DFT results

With DFT (PBEsol), we obtain for cubic Au4NiY (space group F-43m) (same cell size and shape as YPdAu4) a density of electronic states g(E) within roughly 0.2 eV on either side of the Fermi level of 0.663 states/eV per atom. With DFT (PBEsol), we obtain for CoNi2Ga3 (space group P4/mmm) a formation energy from the elements of -0.39 eV atom⁻¹. With PBEsol+D3(BJ), we obtain for tetragonal Ba5OSb2Se (space group P4/mmm) a calculated direct gap Eg,dir of 0.657 eV. Calculations on trigonal Al5As5InN (space group P3m1) with GFN1-xTB (tight binding) (remark: without LO-TO splitting) yield an ω_max(Γ) of 477 cm^-1. As measured, CrB2 (P6/mmm) has a C12 of 117.3 GPa (single crystal, 300 K, rectangular parallelepiped resonance), a C13 of 119.7 GPa (single crystal, 300 K, rectangular parallelepiped resonance), a C33 of 343.3 GPa (single crystal, 300 K, rectangular parallelepiped resonance), a C44 of 143.1 GPa (single crystal, 300 K, rectangular parallelepiped resonance), an ordered moment of 0.5 μB (for Cr, in a cycloidal order, by neutron scattering, on a very thin sample) and a Poisson's ratio of 0.206 (single crystal, 300 K, rectangular parallelepiped resonance). Calculations on AlB2-type chromium diboride (space group P6/mmm) with DFT (PBEsol) yield a stiffness matrix element C12 of 189.4 GPa, a stiffness matrix element C13 of 220.6 GPa, a stiffness matrix element C33 of 246.3 GPa, a stiffness matrix element C44 of 185.3 GPa, a maximum local spin moment of 0.457 μB and a Poisson's ratio (Voigt–Reuss–Hill average) of 0.270. With rev-vdW-DF2, we obtain for trigonal GeIn2O5Zn (space group P3m1) a lowest zone-centre optic mode frequency (negative when imaginary) of -143.6 cm^-1. With SevenNet-l3i5 (machine-learned potential), we obtain for tetragonal Al3CoCu2 (space group P4/mmm) (remark: doubtful: it relaxed to a cell whose proportions differ from the given one's by over 8%) a volume of 13.0 Å^3/atom. With B3PW91, we obtain for WOBr4 (space group I4) (-1.5% biaxial strain in the (001) plane) a calculated direct gap Eg,dir of 2.086 eV.